First-principles data

Compound	Method	Cell length a [angstrom]	c [angstrom]	experiment
reidite (ZrSiO₄)	hybrid DFT (HSE06)	4.731	10.49	a = 4.776, c = 10.62 Å (diffraction)